Simulation summary

crystal, symmetry, method, calculated E_g^dir [eV], calculated SOC-corrected band gap [eV], expt.
BaSrTa2O4N2, Cmc2_1, hybrid DFT (HSE06), 1.77, 1.74, "BaSrTa2O4N2 (alloy, Pm-3m): band gap 1.95 eV (diffuse reflectance)"